First-principles data

Q: What does PET-OMAD-S (machine-learned potential) give for VCoGe (space group Pnma, orthorhombic) (+1% biaxial strain in the (100) plane)?
A: The atomic volume is 12.5 Å^3/atom.

Task: estimate the DFT (r2SCAN) result for Rh3Co4Ag (space group Cm, monoclinic) (remark: doubtful).
Answer: atomic volume 13.0 Å^3/atom

Task: estimate the DFT-PBEsol result for Pt3Ge (space group P6_3/mmc, hexagonal).
Answer: atomic volume 15.0 Å^3/atom

As measured, HgS (P3221) has a volume of 23.55 Å³/atom (diffraction).
Q: What does rev-vdW-DF2 give for alpha-HgS?
A: The atomic volume is 24.2 Å^3/atom.

Q: What does r2SCAN+rVV10 give for Ta5Cu (space group P4/mmm)?
A: The atomic volume is 16.8 Å^3/atom.

Q: What does DFT (r2SCAN) give for W2Mo2CrC5 (space group Pm, monoclinic) (Amm2 order with 25% unlike pairs)?
A: The atomic volume is 10.0 Å^3/atom.

Task: estimate the DFT-PBEsol result for Pt3Al (space group Pm-3m).
Answer: atomic volume 14.5 Å^3/atom

Q: What does PET-OMat-S (machine-learned potential) give for Pb6S2SeTe3 (space group Pmmm, orthorhombic) (+1.5% biaxial strain in the (001) plane)?
A: The atomic volume is 32.6 Å^3/atom.